Simulation summary

* Nb₂PdSi₂ in Immm, +0.75% axial strain in the [100] direction: PET-OMat-S (machine-learned potential) lowest optical phonon frequency at Γ (imaginary shown as negative) 107.6 1/cm
* In₃NAsSb in P3m1, -0.5% axial strain in the [11̄00] direction: r2SCAN lattice constant a 4.118 Å, c-axis length 10.49 Å, density 5.960 g/cm^3, ⟨dNN⟩ 2.444 Å, minimum first-shell distance around In 2.162 Å, d_max from In to its first coordination shell 2.742 Å
* CoPb2 in I4/mcm: SevenNet-0 (machine-learned potential) K0 70 GPa
* CdZn₃S₃Te in Cm, +3% axial strain in the [100] direction: HSE06 mean atomic volume 24 Å³ per atom
* GeSi₂ in P3̄m1, external pressure of 1.5 GPa: PET-OMat-S (machine-learned potential) mean atomic volume 21 Å³ per atom
* YLu₃Zr₂P₆ in Amm2, +1.5% biaxial strain parallel to (010): PET-OMAD-S (machine-learned potential) mean atomic volume 20 Å³ per atom
* InAl₄P₄As in R3m, -1% axial strain in the [11̄00] direction: r2SCAN E_strained − E_unstrained 0.838 meV per atom, σ_uniaxial (tensile > 0) -1.217 GPa
* HfTiAg2 in P4mm: OFR2 calculated Eg 0.0 eV
* CoCrF₆ in R3̄, lattice parameters set to CoWF₆ values: r2SCAN density of states within about 0.2 eV of the Fermi energy 1.048 states/eV per atom, spin polarization P close to the Fermi level -19.11 %, max. atomic spin moment ms 3.033 μ_B
* K6Ag2IBr3 in C2: r2SCAN lowest optical phonon frequency at Γ (imaginary shown as negative) 31.48 1/cm
* Al₅N₄P in Imm2: PET-OMAD-S (machine-learned potential) mean atomic volume 12 Å³ per atom
* LiAgCu in P3m1: r2SCAN mean atomic volume 15 Å³ per atom
* Sc5Co4Cu in P4/mmm: r2SCAN (remark: without LO-TO splitting) maximum zone-center phonon frequency (no LO-TO splitting) 323 1/cm
* GaSc₂Al₃N₆ in P3m1: r2SCAN harmonic average of the effective mass of holes over crystal directions 0.666 m₀, GH 169.4 GPa, Young's modulus (Voigt–Reuss–Hill average) 412.7 GPa, elastic stiffness coefficient c11 504.6 GPa, elastic stiffness coefficient c12 135.9 GPa
* RbMgAuTe₂ in Cmme: SOGGA lowest optical phonon frequency at Γ (imaginary shown as negative) -28.48 1/cm, average electronic part of the relative permittivity 6.322, long-wavelength refractive index n∞ averaged over polarisation directions 2.514
* Al₂O₃ in P6₃/mmc: r²SCAN+D3(BJ) mean atomic volume 9 Å³ per atom; vs experiment: Al2O3 (R-3c): volume 8.47 Å³/atom (diffraction)
* InGaAl2N4 in R-3m, +2% biaxial strain in the (0001) plane: WC calculated Eg 1.7 eV
* TiGeO₄ in I4̄m2: LDA mean atomic volume 11 Å³ per atom
* TiZr₃Mo₂C₃ in P3m1: PBEsol density of states within about 0.2 eV of the Fermi energy 1.006 states/eV per atom
* ordered ZnZr₀.₅Ti₀.₅ in P4mm: rev-vdW-DF2 E_f -0.1 eV per atom
* ordered Mg₀.₇₅Hg₀.₂₅S in Cmmm: r2SCAN E_f -1.2 eV per atom
* NiAs-type PtSn, under biaxial strain of +1.5% in the (0001) plane, other dimensions fixed: HISS lowest optical phonon frequency at Γ (imaginary shown as negative) 71.78 1/cm
* Sr₂CP₂ClBr in Cm: HSE06 density 3.035 g/cm^3, ⟨dNN⟩ 2.398 Å, lattice constant a 8.868 Å, lattice constant b 5.302 Å, c-axis length 8.795 Å, β (conventional cell) 105.3 °
* Ga3AlPBi2As in Pmm2: PBEsol transverse sound velocity vt of the polycrystalline aggregate 2.197 km s⁻¹, Debye characteristic temperature from elastic data 245.3 K
* LaAgMo₂O₈ in I4̄: r2SCAN lowest optical phonon frequency at Γ (imaginary shown as negative) 75.59 1/cm, average electronic part of the relative permittivity 4.449, long-wavelength refractive index n∞ averaged over polarisation directions 2.109, extraordinary minus ordinary refractive index -0.033
* Cs₂HgGeS₄ in C2: r2SCAN E_f -0.9 eV per atom
* Na₃Ba₃P₂Sb in P6̄2m: r2SCAN (remark: doubtful) static k value 20
* Fe₄Ir in I4/m, +3% axial strain in the [110] direction: SevenNet-0 (machine-learned potential) (remark: without LO-TO splitting) maximum zone-center phonon frequency (no LO-TO splitting) 304 1/cm
* CuAlSn₂O₆ in R3, external pressure of 8 GPa: r2SCAN mean atomic volume 10 Å³ per atom
* LaMnSi3 in I4mm: r2SCAN mean atomic volume 18 Å³ per atom
* Sb₃GaSe₃STe₂ in Cm: r²SCAN+D3(BJ) mean atomic volume 28 Å³ per atom
* Ti₂ZnNi₃Al₂ in P4̄m2: HSE06 mean atomic volume 13 Å³ per atom